Simulation summary

GeHfSi in C2/c | WC | density of states within about 0.2 eV of the Fermi level 0.310 states/eV per atom
face-centered cubic nickel, uniaxially strained by -1.5% along [110] | RPBE | density of states within about 0.2 eV of the Fermi level 1.720 states/eV per atom | mean Fermi velocity 2.748 10⁵ m/s | spin polarisation near the Fermi level -79.98 % | largest spin moment on one atom 0.677 μB | energy relative to the unstrained cell 2.078 meV/atom | uniaxial stress, positive in tension -4.012 GPa [measured: unstrained Ni (Fm-3m): ordered moment 0.62 μB (for Ni, neutron scattering)]